Within EAM (force field), Ni$_{3}$CuAl$_{2}$ [P3m1, no. 156] (-2.4% biaxial strain in the (11-20) plane) (remark: doubtful: it relaxed to a cell whose proportions differ from the given one's by over 8%) is found to have a volume of 12.4 Å³ per atom. Pb$_{4}$Sn$_{2}$Se$_{5}$Te [P3m1, no. 156] was studied in r²SCAN, where its volume equals 29.7 Å³ per atom. Within r²SCAN, PrMo$_{2}$Si$_{2}$C [P4/mmm, no. 123] (-2.25% biaxial strain in the (001) plane) is found to have a volume of 15.7 Å³ per atom. Experimentally, unstrained PrMo2Si2C (P4/mmm) has a volume of 16.01 Å³/atom (295 K, diffraction). Within r2SCAN+D3(BJ), VSSe [Cm] is found to have a volume of 18.9 Å³ per atom.